Simulation summary

Q: What does DFT (r2SCAN) give for the (0001) BaMg3 surface [#194] (thickness t = 5.4 Å) (remark: doubtful)?
A: The electronic DOS in a window of about ±0.2 eV centered on the Fermi energy is 0.601 states/eV per atom.

Task: estimate the hybrid DFT (HSE06) result for a Sb-on-Ge substitution (site 3 of 3) in Ge5Si3 [#115] (1 in every 20 substituted) (remark: doubtful: the k-mesh, or the interpolation on it, may be too coarse).
Answer: calculated largest eigenvalue gap in the neighborhood of the Fermi level 0.913 eV

Task: estimate the DFT-PBEsol result for a Li-on-Ag substitution in Pd5Au4Ag2 [#2] (1 in every 6 substituted).
Answer: electronic DOS in a window of about ±0.4 eV centered on the Fermi energy 0.682 states/eV per atom

Task: estimate the HSEsol result for the (100) surface of AgInS2 [Pna21] (10.5 Å film).
Answer: calculated direct band gap 1.811 eV
In the lab, bulk AgInS2 (Pna21) shows a band gap of 1.98 eV (300 K, polarized electroreflectance).